DFT results

Task: estimate the r2SCAN meta-GGA result for Hf2WTiO8 in Pm.
Answer: calculated band gap 0.0 eV

Q: What does revPBE give for FeTaSe2Te2 in P-6m2?
A: The N(E) within ~0.2 eV of E_F is 1.102 states/eV per atom and the max. atomic spin moment m_s is 0.006 Bohr magnetons.

Task: estimate the PET-OMat-S (machine-learned potential) result for Co2CuAl in P4/mmm.
Answer: atomic volume 11 Å³ per atom

Q: What does DFT (PBE) give for Rb6TlAlO6 in Cm?
A: The atomic volume is 22 Å³ per atom.

Q: What does DFT-LDA give for WO3 in Pm-3m (remark: doubtful)?
A: The frequency of the lowest Γ-point optical mode (negative values denote imaginary frequencies) is -311.5 1/cm.

Q: What does HSE06 hybrid DFT give for Mg2AsF in R-3m (under an applied pressure of 10 GPa)?
A: The calculated band gap is 1.8 eV.

Q: What does DFT (PBEsol) give for CeZr in R-3m (+1.5% biaxial strain in the (0001) plane, other dimensions held)?
A: The mean nearest-neighbour distance is 3.255 angstrom, the shortest Ce nearest-neighbour distance is 3.255 angstrom and the first-shell Ce bond distance (max.) is 3.277 angstrom.

Q: What does r2SCAN meta-GGA give for CdSb (cadmium antimonide) in P4/mmm (in the InSb lattice)?
A: The calculated band gap is 0.0 eV.
As measured, unstrained CdSb (Pbca) has a band gap of 0.45 eV (300 K, quoted from Ermanis and Miller).